Measurements on Cs2NaFeCl6 (Fm-3m) find a volume of 27.64 Å³/atom (300 K, diffraction).
Task: estimate the r2SCANh result for double perovskite Cs2NaFeCl6 (space group Fm-3m, No. 225).
Answer: atomic volume 27.8 Å3/atom

Q: What does revTPSS give for hausmannite (Mn3O4)?
A: The theoretical bandgap energy is 0.86 eV.

As measured, NbNi3 (Pmmn) has a volume of 12.44 Å³/atom (diffraction).
Q: What does PBEsol give for δ-NbNi3?
A: The atomic volume is 11.9 Å3/atom.

When NaBH4 (Fm-3m) is measured, the formation enthalpy is -189 kJ/mol (298 K).
Q: What does optB88-vdW give for NaBH4 (space group P4_2/nmc, No. 137)?
A: The formation energy per atom is -0.39 eV per atom.